DFT results

Crystal & Symmetry & System & Method & Remark & Result & observed \\
\hline
monoclinic MnP2O5F2 & C2, #5 & - & PBEsol+U+V & - & d-state share of the valence band edge calculated with PBEsol+U+V 29 %; average linear-response Hubbard U 7.18 eV; mean linear-response V (metal–ligand) 1.27 eV & - \\
tetragonal K3Pb2F11 & I4/mmm, #139 & - & r²SCAN & - & magnetization M 0.00 μ_B/atom & - \\
monoclinic CsTl2GaF6 & P2_1/c, #14 & - & HSE & - & E_form -2.45 eV/atom & - \\
ramsdellite-type TiO2 & - & - & r²SCAN+rVV10 & - & compression modulus 91 GPa & bulk modulus = 309 GPa (quasi-hydrostatic compression in a laser-heated diamond anvil cell) \\
orthorhombic Sr2Ni2GeP & Pnma, #62 & - & r²SCAN+rVV10 & the magnetic order is undecided & magnetization M 0.14 μ_B/atom & - \\
FeB2O4 & R-3 & - & r²SCAN+U & - & magnetization M 0.00 μ_B/atom & - \\
double perovskite LiPr2RuO6 & - & - & r²SCAN & - & volumetric mass density 6.63 g/cc; energy relative to the most stable decomposition products -52 meV per atom & - \\
tetragonal MgMn2B2 & P4/mbm, #127 & - & r²SCAN & - & magnetization M 1.18 μ_B/atom & - \\
orthorhombic BiCl3 & Pnma, #62 & - & PBEsol, on the structure from r²SCAN+D4, of the electrons alone & - & refractive index n (PBEsol) 2.227; Δn (PBEsol) 0.194 & - \\
cubic Sc2BeGa & Fm-3m, #225 & - & r²SCAN & - & E_form -0.38 eV/atom & - \\
Li2LuScO4 & P2/c & - & DD-RSH-CAM with spin-orbit coupling & - & computed VBM–CBM gap 7.86 eV & - \\
rhombohedral Cs4Pb9 & R32, #155 & - & HSE & - & computed minimum direct band gap 1.31 eV & - \\
monoclinic La2Au7Sb3 & C2/m, #12 & no spin & r²SCAN & - & volumetric mass density 11.77 g/cc; atomization energy per atom 3.85 eV/atom; Fermi-level density of states 0.302 per eV per atom & - \\
rhombohedral Ba4CaO5 & R-3m, #166 & - & r²SCAN+rVV10 & - & magnetization M 0.00 μ_B/atom & - \\
Ca2Cr2Si2C & I4/mmm & - & r²SCAN & - & max. atomic moment 1.92 μ_B; net magnetization 0.39 T; absolute DOS spin polarization at EF 57 %; lowest energy among non-FM spin configurations, referenced to FM 6 meV per magnetic atom & - \\
monoclinic Mn3OF5 & C2/m, #12 & - & r²SCAN+U & - & computed minimum direct band gap 1.33 eV & - \\
tetragonal LiHCl2 & P-42_1m, #113 & - & optB86b-vdW & - & volume 18.1 Å³ per atom & - \\
rhombohedral Gd2Ir7 & R-3m, #166 & - & r²SCAN & - & max. atomic moment 7.05 μ_B; net magnetization 1.02 T; absolute DOS spin polarization at EF 2 %; lowest energy among non-FM spin configurations, referenced to FM 2 meV per magnetic atom & - \\
KCaBiI6 & C2 & - & vdW-DF-cx & - & volumetric mass density 4.24 g/cc; energy relative to the most stable decomposition products 34 meV per atom & - \\
CdI2-type TiBr2 & - & - & rev-vdW-DF2 & - & magnetization M 0.00 μ_B/atom & - \\
Rb2NiMnBr6 & Fm-3m & compare: mixture & GGA-PBEsol & - & V0 (PBEsol) 26.82 Å³ per atom; PBEsol formation enthalpy ΔHf at 0 K -1.009 eV/atom; largest magnetic moment on any atom in GGA-PBEsol 4.02 μ_B & - \\
CaPt3S4 & Pm-3n & - & HSE & - & computed VBM–CBM gap 0.37 eV & - \\
Na3In2RhS6 & C2/m & - & r²SCANh & - & computed VBM–CBM gap 2.65 eV & - \\
tetragonal AgSbTe2 & I-42d, #122 & - & r²SCAN+rVV10 & - & magnetization M 0.00 μ_B/atom & - \\